Computed values

With r2SCAN+rVV10, Reuss's bound at 300 K, we obtain for hexagonal NaNbO2 in P6_3/mmc a Reuss bulk modulus at 300 K by r2SCAN of 154.6 GPa.
Calculations on triclinic Ca3Mn3N5 in P-1 with PBEsol+DMFT at 600 K yield a magnetic ions' share of the states at the poorer edge of the gap by DMFT, taken as 0 if there is no gap or a wide band sets it of 0.00 % and a mean lasting moment of the Mn atoms by DMFT of 3.00 μB.
With r2SCAN meta-GGA, we obtain for orthorhombic Zr4ZnGa3 in Pmm2 a volume of 19 Å³ per atom.
Calculations on the (2 1 1) facet of half-Heusler LiZnAs in F-43m with r2SCAN meta-GGA yield a surface energy of 0.8 J/m².
Calculations on cubic Lu2Mn2O7 in Fd-3m with HSE06 hybrid DFT yield a calculated least direct gap of 2.86 eV, a density of 8.09 g/cm³ and an energy above competing phases of -26 meV/atom.
Calculations on monoclinic Na2ZnSn3 in Cm (temperature: 300, bands: hse06) with Boltzmann transport with scattering in proportion to the density of states (r2SCAN's bands fitted to HSE06's, with spin-orbit coupling) yield a Seebeck coefficient without doping at 300 K, with scattering in proportion to the density of states of 1 μV/K.
Calculations on orthorhombic NaSi2N3 in Cmc2_1 with AFQMC on cohesion (with the RPA's size correction) yield a cohesive energy by AFQMC of 5.41 eV per atom and a share of the cohesive energy that comes from correlation of 37.7 %.
Calculations on CsCl-type MnRh with r2SCAN meta-GGA yield an energy to give off solid Mn of 0.81 eV per Mn atom.
Calculations on trigonal RbAg2FeV2O8 in P-3 with r2SCAN+U yield a density of 5.07 g/cm³ and an energy above competing phases of -12 meV/atom.
With r2SCAN meta-GGA, we obtain for the (01-13) facet of trigonal TiTaN in P3m1 a surface energy of 3.0 J/m².
Calculations on rhombohedral CsLaTe2 in R-3m with HSE06 hybrid DFT yield a calculated least direct gap of 2.73 eV and a calculated band gap with spin-orbit coupling of 1.91 eV.
Calculations on the (111) surface of Ce3OsSi in Fmmm with r2SCAN meta-GGA yield a surface energy of 1.0 J/m².
Calculations on the (331) surface of ThAu2Cd in Fm-3m with r2SCAN meta-GGA yield a surface energy of 1.1 J/m².
With r2SCAN+rVV10, we obtain for hexagonal SrPdSb in P-6m2 a density of 6.52 g/cm³, an energy above competing phases of -28 meV/atom, a cohesive energy of 4.04 eV/atom and a states at Fermi level of 0.49 per eV per atom.
With the RPA on formation and cohesion (on r2SCAN's orbitals), we obtain for rhombohedral Bi3Te4 in R-3m a cohesive energy by the RPA of 2.50 eV per atom and a formation energy by the RPA of -0.15 eV per atom.
With r2SCAN+U+rVV10, we obtain for Na4CuO3 in Cc a shear modulus of 17 GPa and a Young's modulus of 47 GPa.
Calculations on the (0 1 0) facet of orthorhombic YCo3 in Cmcm with r2SCAN meta-GGA yield a surface energy of 1.6 J/m².
Calculations on hexagonal KZnAs in P6_3/mmc with r2SCAN meta-GGA yield a volume of 26 Å³ per atom. Experimentally, it has a volume of 26.43 Å³/atom (diffraction).
With r2SCAN+rVV10, we obtain for kesterite Cu2ZnGeS4 in I-4 a net magnetic moment of 0.0 μB per atom.
With HSE06 hybrid DFT, we obtain for tetragonal Si2BP in I-42d a calculated least direct gap of 0.95 eV.
With GGA-PBEsol, we obtain for Ir3Sn7 in Im-3m a formation energy of -0.3 eV per atom.
Calculations on orthorhombic YMn2B6 in Immm with r2SCAN meta-GGA yield a formation energy of -0.6 eV per atom.
Calculations on hexagonal LaCrGe3 in P6_3/mmc with r2SCAN meta-GGA yield a density of 6.86 g/cm³, an energy above competing phases of 4 meV/atom, a cohesive energy of 4.31 eV/atom and a states at Fermi level of 0.27 per eV per atom.
Calculations on tetragonal RhZn4 in I4/m with r2SCAN meta-GGA yield a volume of 14 Å³ per atom.
With r2SCAN meta-GGA, we obtain for A15 V3Sb a volume of 15 Å³ per atom. Measurements on it find a volume of 14.71 Å³/atom (diffraction).
With r2SCAN meta-GGA, we obtain for hexagonal CaNi4In6 in P-6m2 a formation energy of -0.2 eV per atom.
With r2SCAN meta-GGA, we obtain for monoclinic LiGaSi2O6 in C2/c a bulk modulus of 130 GPa.
With r2SCAN meta-GGA, we obtain for monoclinic In2AlAs3 in Cc a density of 5.05 g/cm³, an energy above competing phases of 5 meV/atom and a cohesive energy of 3.30 eV/atom.
Calculations on trigonal HgPdTeO6 in P-31c with r2SCAN+rVV10 yield a bulk modulus of 132 GPa.
Calculations on trigonal ZrSeS in P3m1 with r2SCAN+rVV10 yield a shear modulus of 24 GPa and a Young's modulus of 60 GPa.
With r2SCAN meta-GGA, we obtain for hexagonal Er2RuIr3 in P6_3/mmc a formation energy of -0.8 eV per atom.
Calculations on rhombohedral NaAcS2 in R-3m with r2SCAN+rVV10 yield a volume of 27 Å³ per atom.